Calculated properties

formula	space group	theory	result	lab value
YScTe3	P21/m	DFT-PBEsol	polycrystalline shear modulus in the Voigt-Reuss-Hill approximation 17.10 GPa; isotropic Young's modulus in the Voigt–Reuss–Hill (VRH) scheme 43.42 GPa; Voigt-Reuss-Hill Poisson ratio ν_VRH 0.270; polycrystalline longitudinal elastic wave velocity v_l 3.149 km/s; transverse elastic wave velocity in the polycrystal 1.769 km/s	-
MgZr3N4	I4/mmm	MACE-MPA-0 (machine-learned potential)	polycrystalline shear modulus in the Voigt-Reuss-Hill approximation 134.1 GPa; isotropic Young's modulus in the Voigt–Reuss–Hill (VRH) scheme 331.4 GPa; C11 400.4 GPa; C12 120.5 GPa; C13 114.4 GPa; C33 380.1 GPa	-
Nb2IrCo3	P63/mmc	MACE-MPA-0 (machine-learned potential)	polycrystalline shear modulus in the Voigt-Reuss-Hill approximation 81.30 GPa; isotropic Young's modulus in the Voigt–Reuss–Hill (VRH) scheme 218.6 GPa; C11 366.3 GPa; C12 183.1 GPa; C13 168.1 GPa; C33 338.9 GPa	-
RbK2OsO4	I-4m2	MACE-MPA-0+D3(BJ) (machine-learned potential)	polycrystalline shear modulus in the Voigt-Reuss-Hill approximation 19.74 GPa; isotropic Young's modulus in the Voigt–Reuss–Hill (VRH) scheme 51.39 GPa; C11 90.67 GPa; C12 40.96 GPa; C13 27.25 GPa; C33 46.07 GPa	-
AuAsTe	Pca21	rVV10	polycrystalline shear modulus in the Voigt-Reuss-Hill approximation 16.17 GPa; isotropic Young's modulus in the Voigt–Reuss–Hill (VRH) scheme 42.66 GPa; Voigt-Reuss-Hill Poisson ratio ν_VRH 0.319	-
BaPd2GeAs	I4/mmm	DFT-PBEsol	polycrystalline shear modulus in the Voigt-Reuss-Hill approximation 37.89 GPa; isotropic Young's modulus in the Voigt–Reuss–Hill (VRH) scheme 99.99 GPa; C11 139.9 GPa; C12 63.44 GPa; C13 71.97 GPa; C33 136.4 GPa	-
Sc4Ir2CuAgAl8	Cm	SevenNet-l3i5 (machine-learned potential)	polycrystalline shear modulus in the Voigt-Reuss-Hill approximation 29.18 GPa; isotropic Young's modulus in the Voigt–Reuss–Hill (VRH) scheme 80.04 GPa; highest zone-center phonon frequency of the computed cell 329.2 cm-1; energy relative to the composition-weighted average of Sc2IrCuAl4 and Sc2IrAgAl4 in their Amm2 forms -3.848 meV per atom; Voigt-Reuss-Hill Poisson ratio ν_VRH 0.371; polycrystalline longitudinal elastic wave velocity v_l 4.993 km/s	-
Co7Ag3	Amm2	EAM (force field)	polycrystalline shear modulus in the Voigt-Reuss-Hill approximation 43.03 GPa; isotropic Young's modulus in the Voigt–Reuss–Hill (VRH) scheme 117.8 GPa; Voigt-Reuss-Hill Poisson ratio ν_VRH 0.369; polycrystalline longitudinal elastic wave velocity v_l 4.701 km/s; transverse elastic wave velocity in the polycrystal 2.145 km/s; Θ_D (elastic) 305.6 K	-
TiCu9	C2/m	MACE-MPA-0 (machine-learned potential)	polycrystalline shear modulus in the Voigt-Reuss-Hill approximation 45.14 GPa; isotropic Young's modulus in the Voigt–Reuss–Hill (VRH) scheme 121.8 GPa; highest zone-center phonon frequency of the computed cell 248.7 cm-1; Voigt-Reuss-Hill Poisson ratio ν_VRH 0.349; polycrystalline longitudinal elastic wave velocity v_l 4.852 km/s; transverse elastic wave velocity in the polycrystal 2.338 km/s	-
Ag3Au5Sn8	C2/m	SevenNet-l3i5 (machine-learned potential)	polycrystalline shear modulus in the Voigt-Reuss-Hill approximation 14.09 GPa; isotropic Young's modulus in the Voigt–Reuss–Hill (VRH) scheme 39.43 GPa; highest zone-center phonon frequency of the computed cell 142.1 cm-1; energy relative to the composition-weighted average of AuSn and AgSn in their P63/mmc forms -10.07 meV per atom; Voigt-Reuss-Hill Poisson ratio ν_VRH 0.400; polycrystalline longitudinal elastic wave velocity v_l 2.925 km/s	-
Ba2In5Al2Ga	P-4m2	PET-OMAD-S (machine-learned potential)	polycrystalline shear modulus in the Voigt-Reuss-Hill approximation 7.47 GPa; isotropic Young's modulus in the Voigt–Reuss–Hill (VRH) scheme 21.18 GPa; C11 55.89 GPa; C12 33.93 GPa; C13 33.32 GPa; C33 73.61 GPa	-
Mn3Ni	P63/mmc	PET-OMat-S (machine-learned potential)	polycrystalline shear modulus in the Voigt-Reuss-Hill approximation 116.7 GPa; isotropic Young's modulus in the Voigt–Reuss–Hill (VRH) scheme 259.5 GPa; C11 296.5 GPa; C12 55.98 GPa; C13 16.46 GPa; C33 244.2 GPa	-
Al2B4AsP3Sb2	Cm	PET-OMAD-S (machine-learned potential)	polycrystalline shear modulus in the Voigt-Reuss-Hill approximation 60.02 GPa; isotropic Young's modulus in the Voigt–Reuss–Hill (VRH) scheme 150.4 GPa; highest zone-center phonon frequency of the computed cell 707.8 cm-1; energy relative to the composition-weighted average of AlB2P2Sb and AlB2As2Sb in their P3m1 forms -23.03 meV per atom; Voigt-Reuss-Hill Poisson ratio ν_VRH 0.253; H_V (empirical estimate) 9.062 GPa	-
Eu2Rh2Al8Si3Ge	I4mm	MACE-MPA-0 (machine-learned potential)	polycrystalline shear modulus in the Voigt-Reuss-Hill approximation 46.90 GPa; isotropic Young's modulus in the Voigt–Reuss–Hill (VRH) scheme 118.2 GPa; highest zone-center phonon frequency of the computed cell 452.5 cm-1; energy relative to the composition-weighted average of EuRhAl4Si2 and EuRhAl4Ge2 in their P4/mmm forms 3.426 meV per atom; Voigt-Reuss-Hill Poisson ratio ν_VRH 0.261; polycrystalline longitudinal elastic wave velocity v_l 5.368 km/s	-
LaAuAgGe2	I-4m2	PET-OMAD-S (machine-learned potential)	polycrystalline shear modulus in the Voigt-Reuss-Hill approximation 36.84 GPa; isotropic Young's modulus in the Voigt–Reuss–Hill (VRH) scheme 97.46 GPa; C11 140.7 GPa; C12 52.64 GPa; C13 75.41 GPa; C33 138.9 GPa	-
Y6BiSb2O6	Fmmm	MACE-MPA-0 (machine-learned potential)	polycrystalline shear modulus in the Voigt-Reuss-Hill approximation 29.60 GPa; isotropic Young's modulus in the Voigt–Reuss–Hill (VRH) scheme 79.31 GPa; highest zone-center phonon frequency of the computed cell 562.6 cm-1; energy relative to the composition-weighted average of Y2BiO2 and Y2SbO2 in their I4/mmm forms 2.238 meV per atom; Voigt-Reuss-Hill Poisson ratio ν_VRH 0.340; polycrystalline longitudinal elastic wave velocity v_l 4.516 km/s	-
SrCuBi	Cmcm	PET-OMat-S (machine-learned potential)	polycrystalline shear modulus in the Voigt-Reuss-Hill approximation 26.92 GPa; isotropic Young's modulus in the Voigt–Reuss–Hill (VRH) scheme 66.09 GPa; Voigt-Reuss-Hill Poisson ratio ν_VRH 0.227; polycrystalline longitudinal elastic wave velocity v_l 3.289 km/s; transverse elastic wave velocity in the polycrystal 1.953 km/s; Θ_D (elastic) 211.4 K	-
Cs2PdH4	P42/mnm	DFT-PBEsol	polycrystalline shear modulus in the Voigt-Reuss-Hill approximation 5.16 GPa; isotropic Young's modulus in the Voigt–Reuss–Hill (VRH) scheme 13.68 GPa; C11 23.02 GPa; C12 10.30 GPa; C13 8.65 GPa; C33 18.23 GPa	-
Rb3Li2I5	Immm	PET-OMAD-S (machine-learned potential)	polycrystalline shear modulus in the Voigt-Reuss-Hill approximation 7.00 GPa; isotropic Young's modulus in the Voigt–Reuss–Hill (VRH) scheme 17.92 GPa; Voigt-Reuss-Hill Poisson ratio ν_VRH 0.280; polycrystalline longitudinal elastic wave velocity v_l 2.368 km/s; transverse elastic wave velocity in the polycrystal 1.310 km/s; Θ_D (elastic) 130.6 K	-
TaNbPt4Al10	Cmmm	PET-OMat-S (machine-learned potential)	polycrystalline shear modulus in the Voigt-Reuss-Hill approximation 52.16 GPa; isotropic Young's modulus in the Voigt–Reuss–Hill (VRH) scheme 138.8 GPa; highest zone-center phonon frequency of the computed cell 391.2 cm-1; Voigt-Reuss-Hill Poisson ratio ν_VRH 0.331; polycrystalline longitudinal elastic wave velocity v_l 4.825 km/s; transverse elastic wave velocity in the polycrystal 2.427 km/s	-
SrCuSb	P63/mmc	DFT (r2SCAN)	polycrystalline shear modulus in the Voigt-Reuss-Hill approximation 37.63 GPa; isotropic Young's modulus in the Voigt–Reuss–Hill (VRH) scheme 91.45 GPa; Voigt-Reuss-Hill Poisson ratio ν_VRH 0.215; polycrystalline longitudinal elastic wave velocity v_l 4.232 km/s; transverse elastic wave velocity in the polycrystal 2.550 km/s; Θ_D (elastic) 283.0 K	shear modulus = 35 GPa (polycrystal, 99% dense, 295 K, sing-around ultrasonics), Young's modulus = 85 GPa (polycrystal, 99% dense, 295 K, sing-around ultrasonics), longitudinal speed of sound = 4.237 km/s (polycrystal, 295 K, ultrasonic pulse), transverse speed of sound = 2.5 km/s (polycrystal, 295 K, ultrasonic pulse), Debye temperature = 279 K (polycrystal, from elastic constants, from room-temperature ultrasonic sound velocities)
CaYPS	R3m	PET-MAD-S 1.6 (machine-learned potential)	polycrystalline shear modulus in the Voigt-Reuss-Hill approximation 43.57 GPa; isotropic Young's modulus in the Voigt–Reuss–Hill (VRH) scheme 106.2 GPa; Voigt-Reuss-Hill Poisson ratio ν_VRH 0.218; polycrystalline longitudinal elastic wave velocity v_l 5.969 km/s; transverse elastic wave velocity in the polycrystal 3.584 km/s; Θ_D (elastic) 412.1 K	-
Zr3Ti2N5	Immm	PET-MAD-S 1.6 (machine-learned potential)	polycrystalline shear modulus in the Voigt-Reuss-Hill approximation 138.4 GPa; isotropic Young's modulus in the Voigt–Reuss–Hill (VRH) scheme 344.6 GPa; Voigt-Reuss-Hill Poisson ratio ν_VRH 0.245; polycrystalline longitudinal elastic wave velocity v_l 7.918 km/s; transverse elastic wave velocity in the polycrystal 4.602 km/s; Θ_D (elastic) 680.1 K	-
Pb2Cd2Sn4Te3S5	Cm	PET-OMat-S (machine-learned potential)	polycrystalline shear modulus in the Voigt-Reuss-Hill approximation 12.10 GPa; isotropic Young's modulus in the Voigt–Reuss–Hill (VRH) scheme 32.09 GPa; highest zone-center phonon frequency of the computed cell 221.2 cm-1; energy relative to the composition-weighted average of PbCdSn2Te4 and PbCdSn2S4 in their Imma forms 0.035 meV per atom; Voigt-Reuss-Hill Poisson ratio ν_VRH 0.326; polycrystalline longitudinal elastic wave velocity v_l 2.803 km/s	-